According to HSE06+D3, SbAs<sub>3</sub>Se<sub>6</sub> [P2<sub>1</sub>/m] (-1.6% uniaxial strain along [100]) has a theoretical VBM–CBM gap of 0.88 eV.
At the MACE-MPA-0 (machine-learned potential) level, In<sub>3</sub>AuAl<sub>3</sub>Ge<sub>2</sub> [P-62m] (-2.4% biaxial strain in the (10-10) plane) shows an average volume per atom of 20.7 Å³/atom.
At the r²SCAN level, MnCo2Al [Fm-3m] shows a net magnetic moment μ of 1.04 μ_B/atom. Measurements on it find a saturation moment per atom of 1.01 μB (bulk).
According to GGA-PBEsol, Mn<sub>2</sub>Ga<sub>2</sub>Si [P-3m1] has a formation energy per atom of -0.22 eV atom⁻¹.
At the GGA-PBEsol level, Cu<sub>7</sub>Pb [Fm-3m] shows an average volume per atom of 13.1 Å³/atom.
According to PET-OMat-S (machine-learned potential), TlGeP [P3m1] has a lowest optical-branch frequency at the BZ center (negative for an imaginary mode) of 30.29 cm^-1.
At the r²SCAN level, CaFeOS [Cmc2<sub>1</sub>] shows a formation energy per atom of -1.92 eV atom⁻¹.
At the optB88-vdW level, ScIr2Cd [Fm-3m] shows an average volume per atom of 16.7 Å³/atom.
At the HSE level, Lu<sub>2</sub>CN<sub>2</sub>O<sub>2</sub> [P6<sub>3</sub>/mmc] (on the lattice of In2CN2O2) shows a theoretical VBM–CBM gap of 5.41 eV.
At the GGA-PBEsol level, MnV5B8 [C2] (-1.5% biaxial strain in the (100) plane) shows a D(E) averaged from about 0.4 eV below to about 0.4 eV above E<sub>F</sub> of 0.486 states/eV per atom, a strain energy E<sub>s</sub> of 8.119 meV/atom, a mean in-plane stress (negative in compression) of -11.26 GPa and a spin polarization near E<sub>F</sub> of 2.30 %.
At the BLYP level, Zn2N [P42/mnm] shows a D(E) averaged from about 0.2 eV below to about 0.2 eV above E<sub>F</sub> of 0.397 states/eV per atom.
According to LDA, CrCo8 [I4/mmm] (remark: doubtful: it includes the strain energy of another functional's geometry) has a formation energy per atom of 0.03 eV atom⁻¹.
According to r2SCAN+D3(BJ), C40H24S2 [P-1] (at 1 GPa) has an average volume per atom of 9.4 Å³/atom. In experiments on C40H24S2 (P-1) at ambient pressure, the volume is 10.57 Å³/atom (200 K, diffraction).
At the r²SCAN level, NbPd [P4/mmm] (remark: doubtful: two programs disagree under PBEsol) shows a reflectance R at λ = 589 nm of 69.31 %, a real refractive index (589 nm) of 2.185, an extinction coefficient at 589 nm of 4.281, a real refractive index (193 nm) of 1.440 and an extinction coefficient at 193 nm of 2.461.
According to CHGNet 0.3.0 (machine-learned potential), Ni4CoCu3O8 [R-3m] has an isotropic shear modulus μ (Hill approximation) of 20.82 GPa, a Young's modulus (Voigt–Reuss–Hill average) of 59.83 GPa, a c<sub>11</sub> of 153.7 GPa, a c<sub>12</sub> of 116.2 GPa, a c<sub>13</sub> of 176.0 GPa and a c<sub>33</sub> of 443.8 GPa.
At the PET-MAD-S 1.6 (machine-learned potential) level, SrAg<sub>2</sub>GeS<sub>3</sub>Se [P2] shows an average volume per atom of 23.4 Å³/atom.
According to HSE, PtC<sub>2</sub>O<sub>4</sub> [P2<sub>1</sub>/c] has a theoretical VBM–CBM gap of 2.88 eV.
At the r²SCAN level, BaPbTi2O6 [Pmm2] (on the lattice of BaPbSn2O6) shows a ⟨d<sub>NN</sub>⟩ of 2.071 angstrom and an average Ti-site bond length (6 nearest neighbors) of 2.069 angstrom.
At the GGA-PBEsol level, NiCoSi [P4/nmm] shows a D(E) averaged from about 0.2 eV below to about 0.2 eV above E<sub>F</sub> of 1.064 states/eV per atom, a spin polarization near E<sub>F</sub> of -34.95 % and a largest atomic spin magnetic moment of 0.348 Bohr magnetons.
At the rVV10 level, C7H5Br2NO2 [P-1] (+3% uniaxial strain along [001]) (remark: doubtful) shows a CBM effective mass of 6.67 m_0.
According to HSE06+D3, C<sub>6</sub>H<sub>8</sub>O<sub>5</sub> [P2/c] has an average volume per atom of 8.2 Å³/atom. Experiment gives it a volume of 8.54 Å³/atom (203 K, diffraction).
At the LDA level, Nb<sub>3</sub>Cu<sub>4</sub> [I4/mmm] shows a formation energy per atom of 0.17 eV atom⁻¹.
According to r2SCAN+SOC, IrAuCd2In2 [P4/mmm] (remark: doubtful: it includes the strain energy of another functional's geometry) has a formation energy per atom of -0.16 eV atom⁻¹.
According to r²SCAN, FeNiPt<sub>6</sub> [I4/mmm] has a D(E) averaged from about 0.2 eV below to about 0.2 eV above E<sub>F</sub> of 0.626 states/eV per atom, a spin polarization near E<sub>F</sub> of -25.45 % and a largest atomic spin magnetic moment of 3.435 Bohr magnetons.